Computed values

Compound	Space group	System	Theory	Result	measured
zinc-blende boron monoarsenide	-	+2.4% axial strain in the [001] direction	MACE-MPA-0 (machine-learned potential)	volume per atom 14.0 A^3/atom	unstrained BAs (F-43m): volume 13.63 Å³/atom (diffraction)
Pt2Al3	No. 164	-0.5% axial strain in the [0001] direction	MEAM (force field)	volume per atom 16.2 A^3/atom	-
B2 WMo	-	-	GGA-PBEsol	unit cell dimension a 3.142 Å; mass per unit volume 14.98 g/cm^3; average nearest-neighbor distance ⟨dNN⟩ 2.721 Å	-
Mg2Ni3N	No. 166	-	r²SCAN	volume per atom 11.5 A^3/atom	-